Computed values

hexagonal graphite (C) (-0.5% (0001) biaxial strain) was studied in DFT (LDA) (remark: without LO-TO splitting), where its highest zone-center phonon frequency equals 1642 cm-1. As measured, unstrained C (graphite, P63/mmc) has a highest zone-centre phonon of 1587 cm⁻¹ (single crystal, E1u mode, infrared-active).
GeSi5C5Sn (R3) (+1% biaxial strain in the (0001) plane) was studied in DFT-PBE (remark: without LO-TO splitting), where its highest zone-center phonon frequency equals 749 cm-1.
Within BLYP, GeSiO4 (Cmmm) (remark: without LO-TO splitting) is found to have a highest zone-center phonon frequency of 817 cm-1.
Within SevenNet-0 (machine-learned potential), Ru7Ir3 (P-6m2) (remark: without LO-TO splitting) is found to have a highest zone-center phonon frequency of 233 cm-1.
Within DFT-r2SCAN, rocksalt RbF (Fm-3m) (remark: without LO-TO splitting) is found to have a highest zone-center phonon frequency of 158 cm-1. In experiments on it, the highest zone-centre phonon is 156 cm⁻¹ (far-infrared reflection).
Within PBE+D3(BJ), trigonal SbI3 (+1% biaxial strain in (0001), no Poisson relaxation) (remark: without LO-TO splitting) is found to have a highest zone-center phonon frequency of 162 cm-1. Experiment gives unstrained SbI3 (R-3) a highest zone-centre phonon of 177 cm⁻¹ (powder, Au mode, dispersed in Nujol, infrared absorption).
tetragonal Ga3NAs2 (I-4m2) was studied in DFT-r2SCAN (remark: without LO-TO splitting), where its highest zone-center phonon frequency equals 452 cm-1.
TiCo2Mn (Fm-3m) was studied in DFT (LDA) (remark: without LO-TO splitting), where its highest zone-center phonon frequency equals 272 cm-1.
Within PET-OMAD-S (machine-learned potential), SnGe (Fmmm) (remark: without LO-TO splitting) is found to have a highest zone-center phonon frequency of 203 cm-1.
Within DFT-PBE, hexagonal Re (P6_3/mmc) (uniaxially strained by +1% along [0001]) (remark: without LO-TO splitting) is found to have a highest zone-center phonon frequency of 166 cm-1.
Within PET-OMat-S (machine-learned potential), tetragonal TaRu (P4/mmm) (remark: without LO-TO splitting) is found to have a highest zone-center phonon frequency of 146 cm-1.
Within DFT-PBEsol, CaCu5-type SrCu5 (-3% biaxial strain in (0001), no Poisson relaxation) (remark: without LO-TO splitting) is found to have a highest zone-center phonon frequency of 279 cm-1.
orthorhombic WMoSi4 (Cmmm) was studied in DFT (LDA) (remark: without LO-TO splitting), where its highest zone-center phonon frequency equals 448 cm-1.
Within DFT-PBE, wurtzite CdSe (P63mc) (+0.5% uniaxial strain along [0001]) (remark: without LO-TO splitting) is found to have a highest zone-center phonon frequency of 173 cm-1.
Within MACE-MPA-0 (machine-learned potential), tetragonal CeTi2Ga2Sb (P4mm) (remark: without LO-TO splitting) is found to have a highest zone-center phonon frequency of 219 cm-1.
Within PBE+D3(BJ), rhombohedral WSSe (R3m) (at p = 2 GPa) (remark: without LO-TO splitting) is found to have a highest zone-center phonon frequency of 419 cm-1. As measured, WSSe (Janus 2H-type monolayer, P3m1) has a highest zone-centre phonon of 420 cm⁻¹ (monolayer, 298 K, Raman).
Within DFT-PBEsol, SnSi7 (P-43m) (+1.5% uniaxial strain along [110], other dimensions held) (remark: without LO-TO splitting) is found to have a highest zone-center phonon frequency of 468 cm-1.
Within MACE-MPA-0 (machine-learned potential), PbSrHfSnO6 (Pmmm) (at 9 GPa) (remark: without LO-TO splitting) is found to have a highest zone-center phonon frequency of 838 cm-1.
tetragonal Mn2FeNi (P4/mmm) was studied in MEAM (force field) (remark: without LO-TO splitting), where its highest zone-center phonon frequency equals 289 cm-1.
Within PET-OMat-S+D3(BJ) (machine-learned potential), zinc-blende InP (F-43m) (-1% biaxial strain in the (001) plane) (remark: without LO-TO splitting) is found to have a highest zone-center phonon frequency of 302 cm-1. As measured, unstrained InP (zinc blende, F-43m) has a highest zone-centre phonon of 305 cm⁻¹ (single crystal, 300 K, Raman scattering).
tetragonal Mg4SeTe3 (P-4m2) (+0.75% (100) biaxial strain) was studied in MACE-MPA-0 (machine-learned potential) (remark: without LO-TO splitting), where its highest zone-center phonon frequency equals 273 cm-1.
Within DFT-PBEsol, Ba2ZrSnO6 (Fm-3m) (+1.2% shear strain between [001] and [110]) (remark: without LO-TO splitting) is found to have a highest zone-center phonon frequency of 770 cm-1.
hexagonal CrSi2 (P6_422) (-2.25% (0001) biaxial strain) was studied in DFT-PBE (remark: without LO-TO splitting), where its highest zone-center phonon frequency equals 484 cm-1. In experiments on unstrained CrSi2 (P6422), the highest zone-centre phonon is 456 cm⁻¹ (single crystal, 295 K, circularly polarised Raman).
trigonal In4Se3S (P3m1) was studied in PBE+D3(BJ) (remark: without LO-TO splitting), where its highest zone-center phonon frequency equals 261 cm-1.